{"formula": "orthorhombic Sb3O7F", "sg": "Cmmm, No. 65", "case": "(100) surface plane", "xc": "DFT-r2SCAN", "surface energy [J/m2]": 0.73}
{"formula": "Ag2(ClO4)(SCN)", "sg": "C2/c", "xc": "DFT-HSE06", "volume [Å³/atom]": 16.4, "experiment": "volume = 15.66 Å³/atom (293 K, diffraction)"}
{"formula": "hexagonal Ru3Mo", "sg": "P-6m2, No. 187", "case": "interstitial As", "xc": "DFT-r2SCAN", "remark": "with the framework broken", "binding energy of one added As atom [eV]": -3.26}
{"formula": "cubic HgSc3O", "sg": "Pm-3m, No. 221", "xc": "r2SCAN+rVV10", "density [g/cm³]": 6.94, "energy above competing phases [meV/atom]": -93, "cohesive energy [eV/atom]": 4.92, "states at Fermi level [per eV per atom]": 0.43}
{"formula": "monoclinic SnZr3O8", "sg": "P2, No. 3", "xc": "DFT-r2SCAN", "electronic permittivity by r2SCAN": 4.56}
{"formula": "monoclinic AgLi2F4", "sg": "P21/c, No. 14", "xc": "DFT-r2SCAN", "formation energy [eV/atom]": -2.35}
{"formula": "monoclinic HfNF", "sg": "P21/c, No. 14", "xc": "DFT-HSE06", "calculated least direct gap [eV]": 4.16, "calculated band gap with spin-orbit coupling [eV]": 3.68, "density [g/cm³]": 9.36, "energy above competing phases [meV/atom]": -50}
{"formula": "YInSe3", "sg": "I41/amd", "xc": "DFT-HSE06", "magnetic moment [μB/atom]": 0.00}
{"formula": "tetragonal SnSrNa2Se4", "sg": "I-42m, No. 121", "xc": "HSE06+D3", "volume [Å³/atom]": 27.0}
{"formula": "stibioclaudetite (SbAsO3)", "sg": "P21/c", "xc": "HSE06+D3", "formation energy [eV/atom]": -1.26}
{"formula": "PbO2", "sg": "Pnma", "case": "interstitial N", "xc": "DFT-r2SCAN", "binding energy of one added N atom [eV]": -0.95, "volume that one added N atom takes up [Å³]": 25.3, "change of the cell's net moment with one N atom added [μB]": 0.00}
{"formula": "SmAgAs2", "sg": "Pnma", "xc": "DFT-r2SCAN", "formation energy [eV/atom]": -0.90}
{"formula": "rhombohedral barium magnesium carbonate", "sg": "R-3c, No. 167", "xc": "DFT-HSE06", "calculated band gap [eV]": 6.37}
{"formula": "tetragonal Ga3Co", "sg": "P42/mnm, No. 136", "xc": "DFT-r2SCAN", "energy of the cheapest swap of two unlike atoms [eV]": 2.31}
{"formula": "BaCdCl4", "sg": "P4/nbm", "xc": "an estimate of Ce³⁺'s light (r2SCAN+U ΔSCF and a learned potential's force constants)", "estimated Stokes shift of Ce³⁺ [eV]": 0.14, "estimated width of each of Ce³⁺'s two emission bands at 300 K [meV]": 146}
{"formula": "CuTaO3", "sg": "Cmcm", "xc": "DFT-HSE06", "volume [Å³/atom]": 11.1}